DFT results

r²SCAN+D4 run on Ca2Ga2O5 (space group Ima2), S substituting for O (6-fold site), 1 in 20 finished: calculated widest gap near the Fermi level = 2.509 eV, calculated gap between filled and empty levels = 2.509 eV
hybrid DFT (HSE06) run on Bi1 N1 Sr3 (space group P63/mmc) finished: calculated widest gap near the Fermi level = 0.845 eV, calculated gap between filled and empty levels = 0.845 eV [expt.: Bi1 N1 Sr3 (Pm-3m): band gap 0.89 eV (powder, diffuse reflectance)]
hybrid DFT (HSE06) run on ilmenite-type ZnGeO3 (space group R-3), Ta substituting for Zn, 1 in 8 finished: calculated widest gap near the Fermi level = 2.238 eV, calculated gap between filled and empty levels = 0.000 eV
hybrid DFT (HSE06) run on Ba2 Cu1 F1 O2 (space group R-3m) finished: calculated widest gap near the Fermi level = 3.978 eV, calculated gap between filled and empty levels = 3.978 eV
DFT (r2SCAN) run on Cd2 S3 Se2 Zn3 (space group Imm2), point defect V_Cd× (next to 4 S), 30-atom supercell (remark: doubtful: the moment doesn't fit the electron count, so bands are partly filled on this k-mesh) finished: calculated widest gap near the Fermi level = 1.770 eV, calculated gap between filled and empty levels = 0.000 eV
DFT-LDA run on Hg3 S2 Se2 Zn1 (space group Pmm2), point defect V_Se×, 32-atom supercell finished: calculated widest gap near the Fermi level = 0.509 eV, calculated gap between filled and empty levels = 0.509 eV
hybrid DFT (HSE06) run on K2NiF4-type Ba2ZrO4, point defect Si_O (next to 1 Zr), 1 out of 20 finished: calculated widest gap near the Fermi level = 1.635 eV, calculated gap between filled and empty levels = 0.000 eV, net spin moment of the cell = 2 μB, largest spin moment on one atom = 0.959 μB
hybrid DFT (HSE06) run on Ag2 K1 P1 Se4 (space group I-42m), point defect Sb_P, 1 out of 4 finished: calculated widest gap near the Fermi level = 1.289 eV, calculated gap between filled and empty levels = 1.289 eV
HISS run on Cr2TiO4 (space group Fddd) finished: calculated widest gap near the Fermi level = 4.032 eV, calculated gap between filled and empty levels = 4.032 eV, largest spin moment on one atom = 3.214 μB
r²SCAN+rVV10 run on CZTS (space group I-4), point defect Mn_Zn, 1 out of 4 finished: calculated widest gap near the Fermi level = 0.434 eV, calculated gap between filled and empty levels = 0.434 eV
hybrid DFT (HSE06) run on KTlCl₂ (space group R3m, No. 160), rubidium atom occupying a potassium lattice site, 1 in every 7 substituted finished: calculated widest gap near the Fermi level = 4.826 eV, calculated gap between filled and empty levels = 4.826 eV
DD-PBE0 run on Hf4ZrS10 (space group P-3m1), neutral S vacancy (site 2 of 5), 60-atom cell (remark: doubtful: a hybrid seldom loses a moment, so this one has probably kept a false state from its start) finished: calculated widest gap near the Fermi level = 1.391 eV, net spin moment of the cell = 0.000 μB, largest spin moment on one atom = 0.001 μB
hybrid DFT (HSE06) run on Cd5ZnTe6 (space group Pm), neutral H interstitial, 24-atom cell finished: calculated widest gap near the Fermi level = 1.022 eV, calculated gap between filled and empty levels = 0.000 eV
DFT-LDA run on Cl8 N1 Sc5 (space group C2/m) finished: calculated widest gap near the Fermi level = 2.711 eV, calculated gap between filled and empty levels = 0.000 eV
hybrid DFT (HSE06) run on SrTa4O11 (strontium tantalum oxide) (space group P6322), substitutional vanadium on the Ta site (site 2 of 2), 1 out of 8 finished: calculated widest gap near the Fermi level = 3.817 eV, calculated gap between filled and empty levels = 3.817 eV
hybrid DFT (HSE06) run on Sc6InN7 (scandium indium nitride) (space group R-3), point defect V_N× (next to 1 In and 5 Sc), 28-atom supercell finished: calculated widest gap near the Fermi level = 0.990 eV, calculated gap between filled and empty levels = 0.000 eV
DD-RSH-CAM run on strontium orthostannate (space group P42/ncm) finished: calculated widest gap near the Fermi level = 6.203 eV, calculated gap between filled and empty levels = 6.203 eV [expt.: Sr2SnO4 (Cmce): optical gap 4.6 eV (roughly, at an unstated temperature, by optical absorption)]
TASK run on Ge6 Si5 Sn1 (space group P2) finished: calculated widest gap near the Fermi level = 0.967 eV, calculated gap between filled and empty levels = 0.967 eV
HSE06+D3(BJ) run on Mo2 S3 Te1 (space group P-3m1), point defect Br_Te, 1 out of 6 finished: calculated widest gap near the Fermi level = 0.211 eV, calculated gap between filled and empty levels = 0.000 eV
DFT (r2SCAN) run on NaLiBe2P2 (sodium lithium beryllium phosphide) (space group P-3m1), point defect V_Li×, 54-atom supercell finished: calculated widest gap near the Fermi level = 1.906 eV, calculated gap between filled and empty levels = 0.000 eV
OFR2 run on In2Ga5AlP8 (space group P3m1) finished: calculated widest gap near the Fermi level = 0.862 eV, calculated gap between filled and empty levels = 0.862 eV
B1WC run on SrPtO3 (strontium platinum oxide) (space group Cmcm), point defect V_Pt×, 30-atom supercell finished: calculated widest gap near the Fermi level = 0.745 eV, calculated gap between filled and empty levels = 0.000 eV, net spin moment of the cell = 2 μB, largest spin moment on one atom = 0.337 μB
vdW-DF-cx run on stibnite antimony trisulfide, point defect Zn_Sb (5-fold site), 1 out of 16 finished: calculated widest gap near the Fermi level = 1.166 eV, calculated gap between filled and empty levels = 0.000 eV [expt.: undoped Sb2S3 (stibnite, Pnma): band gap 1.72 eV]
hybrid DFT (HSE06) run on aluminum hydride (space group Cmcm), point defect V_H× (site 2 of 4), 72-atom supercell finished: calculated widest gap near the Fermi level = 1.723 eV, calculated gap between filled and empty levels = 1.579 eV, net spin moment of the cell = 1 μB, largest spin moment on one atom = 0.035 μB [expt.: undoped AlH3 (R-3c): optical gap 3.72 eV (powder, UV-vis diffuse reflectance absorption edge)]
RS-DDH run on Sc5CuS8 (scandium copper sulfide) (space group F-43m), point defect V_Sc× (6-fold site), 28-atom supercell (remark: doubtful: the moment doesn't fit the electron count, so bands are partly filled on this k-mesh) finished: calculated widest gap near the Fermi level = 1.159 eV, calculated gap between filled and empty levels = 0.000 eV, net spin moment of the cell = 2.5 μB, largest spin moment on one atom = 0.373 μB
HSEsol run on keatite (silica), point defect Al_Si (site 1 of 2), 1 out of 12 finished: calculated widest gap near the Fermi level = 6.545 eV, calculated gap between filled and empty levels = 0.169 eV, net spin moment of the cell = 1 μB, largest spin moment on one atom = 0.174 μB [expt.: undoped SiO2 (amorphous, fused silica): band gap 8.9 eV]
BEEF-vdW run on langasite-type Ba3Fe3Si2TaO14, point defect Si_i×, 46-atom supercell (remark: not the ground state; doubtful) finished: calculated widest gap near the Fermi level = 0.508 eV
HISS run on B2 Ba1 O6 Pb1 (space group R-3) finished: calculated widest gap near the Fermi level = 4.535 eV, calculated gap between filled and empty levels = 4.535 eV
B1WC run on Si2CN4 (space group Aea2) finished: calculated widest gap near the Fermi level = 5.679 eV, calculated gap between filled and empty levels = 5.679 eV
hybrid DFT (HSE06) run on KCuSe (space group P63/mmc), neutral Se vacancy, 24-atom cell finished: calculated widest gap near the Fermi level = 0.627 eV, calculated gap between filled and empty levels = 0.627 eV
evGW0@r²SCAN run on HgZnS2 (space group R3m) finished: calculated widest gap near the Fermi level = 1.040 eV, calculated gap between filled and empty levels = 1.040 eV
hybrid DFT (HSE06) run on huntite-type TmAl3B4O12, point defect N_O (site 1 of 3), 1 out of 24 (remark: doubtful) finished: calculated widest gap near the Fermi level = 3.747 eV